Simulation summary

We ran HSE06 on BaMg2O3 in Immm, No. 71 and found that its theoretical smallest direct gap is 4.939 eV.
When CdBeZn2S4 in P3m1, No. 156 (+2.25% shear, axes [1-100] and [0001]) is calculated with HISS+SOC, the theoretical smallest direct gap is 3.422 eV.
When GaAlPSb in Pmm2 is calculated with HSE06, the theoretical smallest direct gap is 1.068 eV.
We ran AM05 on Cs2SrCdBr6 in Fm-3m, No. 225 (remark: doubtful) and found that its theoretical smallest direct gap is 1.654 eV.
When Cu2HgSnS4 in I-42m, No. 121 (under uniaxial strain of -2.4% in the [100] direction, other dimensions fixed) is calculated with HSE06, the theoretical smallest direct gap is 0.876 eV, the energy relative to the unstrained cell is 3.640 meV/atom and the uniaxial stress, positive in tension is -2.238 GPa. When unstrained Cu2HgSnS4 (I-42m) is measured, the band gap is 0.9 eV (powder, diffuse reflectance).
When Cd3Zn3SeTe5 in P3m1, No. 156 (under 0.5 GPa) is calculated with r²SCAN0, the theoretical smallest direct gap is 2.120 eV.
We ran HSE06 on NaTe in P6_3/mmc, No. 194 (at the lattice parameters of NaSe) and found that its theoretical smallest direct gap is 0.967 eV.
We ran HSE06 on CuBiW2O8 in P1 (+1% biaxial strain in the (001) plane, other dimensions held) and found that its theoretical smallest direct gap is 2.429 eV. Experimentally, unstrained CuBiW2O8 (P1) has a smallest direct gap of 1.95 eV (powder, optical absorption).
When NaHF in C2/m, No. 12 is calculated with PBEsol+D4, the theoretical smallest direct gap is 6.246 eV.
We ran r²SCAN+D3(BJ) on ε-indium monoselenide (under uniaxial strain of +2.4% in the [0001] direction, other dimensions fixed) and found that its theoretical smallest direct gap is 0.968 eV. Experimentally, unstrained InSe (P-6m2) has a band gap of 1.31 eV (4 K, near-band-edge photoluminescence peak).
We ran HISS+SOC on In6AlAs6Sb in R3m, No. 160 (remark: doubtful: the gap is so narrow that the bands may be crossed or inverted) and found that its theoretical smallest direct gap is 0.045 eV.
We ran HSE06 on zinc-blende InSb in F-43m (+2.4% uniaxial strain along [001]) and found that its theoretical smallest direct gap is 0.181 eV. Experimentally, unstrained InSb (zincblende, F-43m) has a band gap of 0.18 eV (298 K).
When gallium vanadate (GaVO4) in I4_1/amd, No. 141 (at the lattice parameters of ScVO4) is calculated with DD-RSH-CAM, the theoretical smallest direct gap is 5.071 eV.
We ran PBEsol on FrGe2F5 in I4/mmm, No. 139 and found that its theoretical smallest direct gap is 2.664 eV.
When gallium tantalate (GaTaO4) in C2/m, No. 12 is calculated with HSE06, the theoretical smallest direct gap is 6.152 eV.
We ran LDA on tellurium dioxide (TeO2) in P4_2/mbc, No. 135 and found that its theoretical smallest direct gap is 3.435 eV. In the lab, TeO2 (alpha-TeO2 (paratellurite), P41212) shows a smallest direct gap of 3.79 eV (powder, diffuse reflectance spectroscopy).
When GeSi7 in I-42m, No. 121 is calculated with HLE17, the theoretical smallest direct gap is 1.675 eV.
When Rb2AuAs in Cmcm, No. 63 (at the lattice parameters of Cs2AuAs) is calculated with evGW0@r²SCAN, the theoretical smallest direct gap is 1.687 eV.
When SrHOI in P6_3mc, No. 186 (-3% equibiaxial strain in (0001)) is calculated with r²SCAN+D4, the theoretical smallest direct gap is 3.995 eV.
We ran HSE06 on Ag2CdGeSe3Te in Cm, No. 8 (under biaxial strain of +1.6% in the (010) plane, other dimensions fixed) and found that its theoretical smallest direct gap is 0.630 eV, its energy relative to the unstrained cell is 4.613 meV/atom and its mean in-plane stress, positive in tension is 1.591 GPa.
We ran DD-PBE0 on barium hexafluorosilicate (BaSiF6) in Fm-3m, No. 225 and found that its theoretical smallest direct gap is 13.48 eV.
When 10H-zinc sulfide in P6_3mc, No. 186 is calculated with DD-r²SCANH, the theoretical smallest direct gap is 3.976 eV. Experiment gives ZnS (sphalerite, F-43m) a band gap of 3.6 eV (at Γ).
We ran evGW0@PBEsol on Li2SiS3 in Cmc21 (at 4 GPa) and found that its theoretical smallest direct gap is 5.139 eV.
When Ba2ScTaO6 in I4/mmm, No. 139 (at the lattice parameters of Ba2YTaO6) is calculated with WC, the theoretical smallest direct gap is 2.889 eV. As measured, unstrained Ba2ScTaO6 (Fm-3m) has a band gap of 4.66 eV (powder, diffuse reflectance).
When Li8SF6 in R-3, No. 148 is calculated with B3LYP+SOC, the theoretical smallest direct gap is 6.475 eV.
When Sr2YAgSe4 in P2/m, No. 10 is calculated with evGW0@r²SCAN, the theoretical smallest direct gap is 2.642 eV.
When CdZn3Te4 in P-4m2, No. 115 (-0.8% equibiaxial strain in (001)) is calculated with PBEsol+U, the theoretical smallest direct gap is 1.198 eV.
We ran DD-r²SCANH on NS2O in P-1, No. 2 (under 6 GPa) and found that its theoretical smallest direct gap is 3.515 eV.
We ran r²SCAN+D3(BJ) on InGaTe2 in P3m1, No. 156 and found that its theoretical smallest direct gap is 0.650 eV.
We ran HSE06+D3(BJ) on Hg2SbI2 in P-1, No. 2 and found that its theoretical smallest direct gap is 2.137 eV, its hole mass (harmonic mean over directions) is 0.570 m_e, its shear modulus (Hill average) is 8.31 GPa, its Young's modulus (Hill average) is 21.45 GPa and its Poisson's ratio (Hill average) is 0.290.
When Cd2MgZn3Se6 in P1, No. 1 is calculated with HSEsol, the theoretical smallest direct gap is 2.054 eV.
We ran DD-RSH-CAM on CuInGeS4 in I-4, No. 82 and found that its theoretical smallest direct gap is 2.994 eV.